Simulation summary

When Ga$_4$Al$_4$Cr$_3$ in Cm, #8 is calculated with DFT-PBEsol, the atomic volume is 13.7 Å3/atom. Experimentally, C6H11Cl3O2 (P21/c) has a volume of 11.32 Å³/atom (223 K, diffraction). When C$_6$H$_{11}$Cl$_3$O$_2$ in P2$_1$/c, #14 is calculated with DFT (LDA), the atomic volume is 9.1 Å3/atom.